| crystal | space group | case | functional | result | lab value |
|---|---|---|---|---|---|
| Na3LiFe4O12 (sodium lithium iron oxide) | R-3, #148 | - | DFT (r2SCAN) | net magnetic moment μ 0.00 μ_B/atom | - |
| CuAuSe2 | P42/mmc | no spin | r2SCAN+rVV10 | ρ 7.88 g cm⁻³; E_coh per atom 3.48 eV/atom; DOS(E_F) 0.375 per eV per atom | - |
| Gd3Al5O12 (gadolinium aluminum oxide) | P-3m1, #164 | - | DFT (r2SCAN) | ρ 5.83 g cm⁻³; ΔE vs. competing phases 253 meV/atom; E_coh per atom 6.47 eV/atom | Gd3Al5O12 (garnet, Ia-3d): density 5.97 g/cm³ (theoretical (X-ray) density) |
| Cu3InO6 (copper indium oxide) | Cmmm, #65 | - | r2SCAN+U | compression modulus 187 GPa | - |
| FeInHf2O6 (iron indium hafnium oxide) | P-1, #2 | - | r2SCAN+U | ΔE_f -2.85 eV/atom | - |
| AlZrMoS5 (aluminum zirconium molybdenum sulfide) | R-3m, #166 | - | r2SCAN+rVV10 | ΔE_f -1.32 eV/atom | - |
| ZrSnS3 (zirconium tin sulfide) | Pnma, #62 | - | r2SCAN+rVV10 | computed E_g^dir 1.13 eV | band gap 1.16 eV (powder, optical measurement) |
| Hf3O7 | P2_1/c, #14 | - | r2SCAN+rVV10 | atomic volume 11.1 Å^3/atom | - |
| Mo3Fe10Al20Si6 (molybdenum iron aluminum silicide) | I4/mmm, #139 | (001) surface plane | DFT (r2SCAN) | specific surface energy 1.68 J m⁻² | - |
| HfPtAl | F-43m | (110) surface | DFT (r2SCAN) | specific surface energy 1.79 J m⁻² | - |
| ThC (thorium carbide) | Cmcm, #63 | (011) surface plane | DFT (r2SCAN) | WF 3.13 eV | - |
| LaCu3Sb2 (lanthanum copper antimonide) | P2_1/m, #11 | - | r2SCAN+rVV10 | net magnetic moment μ 0.00 μ_B/atom | - |
| GaAlS3 (gallium aluminum sulfide) | Cc, #9 | - | r2SCANh | atomic volume 21.9 Å^3/atom | - |
| Fe4Ga2O9 (iron gallium oxide) | C2/m, #12 | - | LDA+U, by the generalised Bloch theorem | spin-spiral energy gain over the lowest collinear state from the generalized Bloch theorem 8.9 meV per magnetic atom | - |
| Mn2TiTcO6 (manganese titanium technetium oxide) | Pc, #7 | - | r2SCAN+U | G 83 GPa; modulus of elasticity 218 GPa | - |
| MnCoB4 (manganese cobalt boride) | P2_1/m, #11 | - | DFT (r2SCAN) | net magnetic moment μ 0.00 μ_B/atom | - |
| WO2 (tungsten oxide) | P2_1/c, #14 | - | r2SCAN+U | G 79 GPa; modulus of elasticity 201 GPa | - |
| Ga2SnVO4 (gallium tin vanadium oxide) | P1, #1 | - | r2SCAN+U+rVV10 | largest atom-resolved magnetic moment 1.50 Bohr magnetons; J_s 0.00 T; abs(P(E_F)) 0.00 %; energy of the lowest non-ferromagnetic order relative to the ferromagnetic state -14 meV per magnetic atom | - |
| ordered Mg0.5Zn2.5Ir | Amm2, #38 | - | DFT (r2SCAN) | atomic volume 14.0 Å^3/atom | - |
| AlBe2O2N | Cmc2_1, #36 | - | hybrid DFT (HSE06) | computed band gap 6.97 eV | - |
| CuCoF3 (copper cobalt fluoride) | P2_1/m, #11 | - | r2SCAN+U | ρ 4.84 g cm⁻³; ΔE vs. competing phases 111 meV/atom | - |
| GaRuO3 (gallium ruthenium oxide) | P2_1/c, #14 | - | DFT (r2SCAN) | net magnetic moment μ 0.00 μ_B/atom | - |
| AlRhO3 (aluminum rhodium oxide) | Pc, #7 | spin-restricted | DFT (r2SCAN) | ΔE_f -2.03 eV/atom | - |
| CuNi4O5 | C2/m | (101) surface | r2SCAN+U | specific surface energy 0.88 J m⁻² | - |